First-principles data

According to rVV10, TeOBr2 (Pca21) has a mass per unit volume of 4.928 g/cm³, a mean distance to the closest neighbouring atom of 2.283 Å, a lattice parameter a of 7.423 Å, a b-axis length of 9.343 Å, a unit-cell parameter c of 5.896 Å and an average first-shell bond length around the Br site of 2.652 Å.

At the HSE06 hybrid DFT level, tetragonal V$_2$WRh (P4/mmm, tetragonal) (on the lattice of Ti2WRh) shows a density of states within about 0.2 eV of the Fermi energy of 0.971 states/eV per atom and a Fermi-surface average of v$_F$ of 2.247 10⁵ m/s.

At the r2SCANh level, tetragonal SnSi$_2$ (I4$_1$/amd, tetragonal) shows a calculated smallest valence-to-conduction band gap at the same k-point of 0.685 eV.

At the r2SCAN+SOC level, rhombohedral Pb$_4$HgSSe$_4$ (R3m, rhombohedral) shows a m$_e$* of 0.58 m0.

According to r2SCAN+SOC, tetragonal TaAu$_3$Zn$_2$ (P4/mmm, tetragonal) has a volume of 16.1 Å³ per atom.

At the r2SCAN+D3(BJ)-ATM level, orthorhombic GaAlSb$_2$ (Pmm2, orthorhombic) shows a harmonic average of the effective mass of holes over crystal directions of 0.139 m0.

According to PBEsol+U, monoclinic Fe$_2$As$_2$O$_7$ (C2/m, monoclinic) has a maximum local spin moment of 3.802 μB.

At the r2SCAN meta-GGA level, tetragonal FeIr$_2$Cd$_3$ (P4/mmm, tetragonal) (remark: not the ground state; without LO-TO splitting) shows a highest optical phonon frequency at Γ of 209 cm⁻¹.

At the r2SCAN+D3(BJ)-ATM level, HfSn2Te6 (R-3) (at 2 GPa) shows a density of states within about 0.2 eV of the Fermi energy of 0.587 states/eV per atom.

According to SOGGA, BaLaTe2 (R-3m) (+2% biaxial strain in the (0001) plane, other dimensions held) has a density of states within about 0.2 eV of the Fermi energy of 0.502 states/eV per atom, a Fermi-surface average of v$_F$ of 5.321 10⁵ m/s, an energy relative to the unstrained structure of 8.425 meV/atom and a mean biaxial stress (tension positive) of 1.820 GPa.

According to r2SCAN meta-GGA, triclinic Na$_2$InAsIBr$_5$ (P1, triclinic) has a lowest optical phonon frequency at Γ (imaginary shown as negative) of 20.69 cm⁻¹, a mean electronic dielectric constant ε$_∞$ of 5.288 and a directionally averaged long-wavelength refractive index of 2.300.

When CeCuGe (P63/mmc) is measured, the volume is 21.15 Å³/atom (diffraction). According to r2SCAN meta-GGA, hexagonal CeCuGe (P6$_3$/mmc, hexagonal) has a volume of 21.2 Å³ per atom.